Calculated properties

DFT-r2SCAN run on ordered PbS0.9Se0.1 (#12), under uniaxial strain of +4.5% in the [001] direction finished: atomic volume = 27.4 Å³ per atom
DFT-PBE run on Rb2WI6 (#225) finished: formation enthalpy = -0.80 eV/atom
PET-MAD-S 1.6 (machine-learned potential) run on NiO2, sheet, +1.5% biaxial strain in its plane finished: wavenumber of the lowest-lying optical phonon at the Brillouin zone centre (negative if imaginary) = 515.0 cm-1
PBEsol0 run on ordered PbS0.5Se0.5 (#15) finished: theoretical bandgap = 1.22 eV; vs experiment: PbS0.5Se0.5 (alloy, Fm-3m): band gap 0.33 eV (300 K)
RPBE run on Sn2C3Si3 (#156) finished: atomic volume = 16.4 Å³ per atom
DFT-PBE run on GeHf2N4 (#6) finished: atomic volume = 15.3 Å³ per atom
WC run on Pb2MgBr6 (#164) finished: conduction-band effective mass = 0.50 m_0
rVV10 run on TiCrS4 (P-6m2) (remark: doubtful) finished: formation enthalpy = -0.98 eV/atom
PET-OMat-S (machine-learned potential) run on Li2GaPTe (P4/mmm) finished: C44 = 16.63 GPa, VRH Poisson's ratio = 0.319
PET-OMat-S (machine-learned potential) run on SiSn (F-43m), +2% uniaxial strain along [111] finished: atomic volume = 28.4 Å³ per atom
DFT-PBE run on Hf3Ru2 (#176) finished: wavenumber of the lowest-lying optical phonon at the Brillouin zone centre (negative if imaginary) = 55.80 cm-1
DFT-r2SCAN run on CoGa3O6 (#146) finished: magnetic moment = 0.00 μB/atom
AM05 run on NbMoN2 (#156) finished: density of states within about 0.4 eV of the Fermi energy = 0.389 states/eV per atom
DFT-PBEsol run on ZnTe5 (#53) finished: atomic volume = 27.6 Å³ per atom
DFT-PBEsol run on rutile TiO2 (P42/mnm), +4.5% uniaxial strain along [110] finished: cell length a = 4.710 Å, lattice constant c = 2.903 Å, mass density = 4.123 g cm⁻³, average nearest-neighbor distance ⟨d_NN⟩ = 1.943 Å, shortest bond length from Ti to its first coordination sphere = 1.927 Å, largest Ti–ligand distance in the first coordination shell = 2.080 Å; vs experiment: unstrained TiO2 (rutile, P42/mnm): density 4.25 g/cm³ (synthetic); unstrained TiO2 (tP6, P42/mnm): a = 4.59 Å
DFT-r2SCAN run on Rb2Ca2FeO4 (#12) finished: magnetic moment = 0.45 μB/atom
DFT-PBEsol run on GeHf5N8 (#216) finished: Voigt–Reuss–Hill shear modulus = 108.5 GPa, Young's modulus (Voigt–Reuss–Hill average) = 280.9 GPa, C11 = 355.7 GPa, C12 = 163.7 GPa, C44 = 117.7 GPa
DFT-r2SCAN run on TaMoSe4, nanosheet, +3% in-plane uniaxial strain perpendicular to the shortest lattice vector finished: wavenumber of the lowest-lying optical phonon at the Brillouin zone centre (negative if imaginary) = 92.42 cm-1
vdW-DF-cx run on Cs2FI (#166) finished: wavenumber of the lowest-lying optical phonon at the Brillouin zone centre (negative if imaginary) = 48.57 cm-1
DFT-PBE run on Cu2SnO3 (Cc) (remark: doubtful) finished: cell length a = 6.008 Å, conventional-cell β = 113.6 degrees
DFT-PBEsol run on Cs4SnTeS3 (Imm2), Cm order with 33% unlike pairs finished: conduction-band effective mass = 0.64 m_0
DFT-PBE run on Ag2PdSn (Pm), +2% biaxial strain in the (001) plane, other dimensions held finished: average nearest-neighbor distance ⟨d_NN⟩ = 2.899 Å, shortest bond length from Pd to its first coordination sphere = 2.840 Å, largest Pd–ligand distance in the first coordination shell = 3.194 Å
DFT (LDA) run on Pb2HfSnO6 (#83) finished: hole effective mass (harmonic mean over directions) = 0.522 m_0
rev-vdW-DF2 run on Ga2NP (#187), using the Al2NP cell parameters (remark: doubtful) finished: density of states within about 0.2 eV of the Fermi energy = 0.075 states/eV per atom
DFT (LDA) run on BaSrZn2O2S2 (#38), under biaxial strain of -0.75% in the (001) plane finished: theoretical smallest direct gap = 2.454 eV
MACE-MPA-0 (machine-learned potential) run on Ti2CSi (#25), under biaxial strain of +2.4% in the (001) plane, other dimensions fixed finished: ΔE vs. the undeformed cell = 12.91 meV per atom, average in-plane stress (σ_xx + σ_yy)/2 (tensile > 0) = 6.090 GPa
DFT-PBE run on PdNi3Ge2Si2 (#6), under uniaxial strain of -3% in the [100] direction, other dimensions fixed finished: average nearest-neighbor distance ⟨d_NN⟩ = 2.331 Å, shortest bond length from Ni to its first coordination sphere = 2.296 Å, largest Ni–ligand distance in the first coordination shell = 2.825 Å
SevenNet-l3i5 (machine-learned potential) run on Sr2ZrRuO6 (#87) (remark: without LO-TO splitting) finished: highest phonon wavenumber at q = 0 (without LO–TO splitting) = 770 cm-1
DFT-PBE run on HfNbSi2 (#26) finished: theoretical bandgap = 0.00 eV
PBE+D3(BJ) run on WSn2TaS8 (#156) finished: mass density = 5.965 g cm⁻³, average nearest-neighbor distance ⟨d_NN⟩ = 2.517 Å, cell length a = 3.398 Å, lattice constant c = 23.91 Å, mean bond length between the Ta site and its 6 nearest neighbours = 2.491 Å
DFT-PBEsol run on Cu3Mg2CdSb4 (#111) finished: atomic volume = 24.0 Å³ per atom
DFT-PBEsol run on NiFe (#69) finished: formation enthalpy = -0.02 eV/atom